With rVV10, we obtain for 1T-SiTe2 (#164) a density of states within about 0.4 eV of the Fermi level of 0.537 states/eV per atom. Calculations on Ca5MgTe6 (C2/m) with PBE0 yield a calculated band gap of 3.06 eV. With DFT (LDA), we obtain for the (001) surface of Ti5O2 (C2/c) (13.4 Å film) (remark: doubtful: it includes the strain energy of another functional's geometry) a surface energy of 2.38 J/m². With DFT-HSE06, we obtain for a Sb-for-As substitution (site 5 of 6) in Ga5BAs6 (#1) (sublattice concentration 1/24) a substitution energy of -0.01 eV. With DFT-HSE06, we obtain for Ga6Ni4La (#187) a formation energy of -0.53 eV per atom. With DFT-r2SCAN, we obtain for a (010) slab of Ni2ZrMg (thickness ≈ 10 Å, indices referred to the ordered cell, Cd substituted for the outermost Mg) a density of states within about 0.2 eV of the Fermi level of 0.725 states/eV per atom. Calculations on a neutral Mg vacancy (next to 1 Bi, 1 In and 10 Mg) in Mg14InBi (P-6m2) (48-atom cell) with DFT-HSE06 (remark: doubtful) yield a density of states within about 0.4 eV of the Fermi level of 0.344 states/eV per atom. With DFT-HSE06, we obtain for a (110) slab of AuPt2Hf (thickness: approx. 12 Å) a density of states within about 0.2 eV of the Fermi level of 0.273 states/eV per atom. Calculations on the (100) Ga2Pd7Sc surface (#139) (6.0-Å-thick slab) with DFT-HSE06 yield a work function of 4.41 eV. Calculations on Y5ScAs3Te3 (Cm) with WC (remark: doubtful: it includes the strain energy of another functional's geometry) yield an energy of mixing from Sc2AsTe and Y2AsTe in the R-3m structure of 6.527 meV/atom. Calculations on a neutral Sb vacancy (next to 1 Se and 5 Te) in Sb2SeTe2 (P-1) (30-atom cell, from the pure elements) with DFT-PBEsol (remark: doubtful: it includes the strain energy of another functional's geometry) yield a formation energy of 1.82 eV. With DFT-r2SCAN, we obtain for a neutral Bi-on-Sr antisite (next to 6 Te) in BiSr4Te3 (#221) (32-atom supercell, elemental reference states) a formation energy of 3.60 eV. With HSEsol, we obtain for a (010) film of Cu2SiS3 (about 11 Å thick (on the ordered crystal's own axes), with Se for the outermost S) an ionization energy of 5.10 eV. Calculations on a neutral vacant Nb site (site 2 of 3) in Nb3TaO10 (#1) (28-atom supercell, elemental reference states) with DFT-PBEsol yield a formation energy of 12.45 eV. Calculations on a Si-for-Al substitution (site 1 of 2) in AlGa2As3 (#146) (sublattice concentration 1/8) with DFT-r2SCAN yield a lattice constant a of 6.935 Å, a lattice constant c of 19.75 Å, a mean distance from the doped site to its 4 nearest neighbours of 2.402 Å and a change in volume per atom of 0.239 %. Calculations on TiSnGe2O8 (Immm) with SevenNet-0+D3(BJ) (machine-learned potential) yield a transverse speed of sound in a polycrystal of 4.187 km/s and an elastic Debye temperature of 634.8 K. With DFT-PBEsol, we obtain for a neutral vacant Sr site in Zn4Pt4Sr3 (#121) (33-atom supercell, elemental reference states) (remark: doubtful) a formation energy of 3.54 eV. With DFT-r2SCAN, we obtain for the (100) surface of La2Cr2CSi2 (I4/mmm) (4.0 Å film) a magnetic moment of 0.86 μB per atom. Calculations on the (0001) LuYO3 surface (#148) (19.8-Å-thick slab) with DFT-HSE06 yield a calculated smallest direct gap of 3.566 eV. With DFT-PBEsol, we obtain for a neutral vacant O site (next to 1 Ni and 2 Te) in NiTeO4 (#74) (periodic cell with 24 atoms) (remark: not the ground state) a net spin moment of the cell of 8 μB and a largest spin moment on one atom of 1.524 μB. Calculations on Sb substituting for Cr in LaCr2Si2C (P4/mmm) (1 in 8) with DFT-PBEsol yield a density of states within about 0.4 eV of the Fermi level of 0.659 states/eV per atom, a spin polarisation near the Fermi level of 4.21 %, a net spin moment of the cell of 3.257 μB and a largest spin moment on one atom of 0.642 μB. With vdW-DF-cx, we obtain for a 2D sheet of AlGeTe3 (#162) (1 layer thick) an electron affinity of 4.04 eV. With DFT-HSE06, we obtain for a Zr-for-La substitution in OsLaRb2O6 (#225) (sublattice concentration 1/4) a density of states within about 0.4 eV of the Fermi level of 0.399 states/eV per atom. Calculations on the (110) Zn2CuTi3 surface (#123) (5.9-Å-thick slab) with DFT-r2SCAN yield a mean distance to the nearest neighbour of 2.644 Å, a distance between the film's outermost nuclei of 3.893 Å and a shortest distance between two atoms of 2.557 Å. Calculations on the (100) surface of SnGe4Si (I-4m2) (6.1 Å film, hydrogen-capped) with DFT-PBEsol yield an ionization energy of 4.49 eV. Calculations on Co substituting for W in wolframite-type MgWO4 (P2/c) (25% Co) with PBEsol+U (remark: doubtful) yield a calculated widest gap near the Fermi level of 0.579 eV. Experiment gives MgWO4 (P2/c) an optical gap of 4.17 eV (at an unstated temperature, by ultraviolet–visible spectroscopy, on a sample made by solid-state reaction). Calculations on Co4Fe (#166) with MEAM (force field) (remark: without LO-TO splitting) yield a highest zone-center phonon of 304 cm⁻¹. With DFT-HSE06, we obtain for AlNiPdHf (#164) a density of states within about 0.4 eV of the Fermi level of 0.402 states/eV per atom. With HSE03, we obtain for the (001) NbTaGe surface (#62) (8.4-Å-thick slab) (remark: doubtful: it includes the strain energy of another functional's geometry) a surface energy of 2.40 J/m². Calculations on the (11-20) Al3GaAs3Sb surface (#156) (8.2-Å-thick slab) with HISS (remark: doubtful: it includes the strain energy of another functional's geometry) yield a surface energy of 0.65 J/m². With DFT-r2SCAN, we obtain for the (100) Pd3Te2 surface (#63) (3.9-Å-thick slab) a mean distance to the nearest neighbour of 2.571 Å, a distance between the film's outermost nuclei of 4.666 Å and a shortest distance between two atoms of 2.547 Å. Calculations on the (11-20) InTi2 surface (#194) (4.7-Å-thick slab) with DFT-PBEsol yield a surface energy of 1.64 J/m².